In the lab, TiRu (Pm-3m) shows a formation enthalpy of -154 kJ/mol (calorimetry).
Task: estimate the RPA@r2SCAN result for TiRu in P4/nmm.
Answer: energy of formation -0.26 eV/atom

Q: What does r²SCAN give for ordered ReSTe0.5Se0.5 in P-4m2 (periodic 2/2 multilayer)?
A: The energy of formation is -0.50 eV/atom.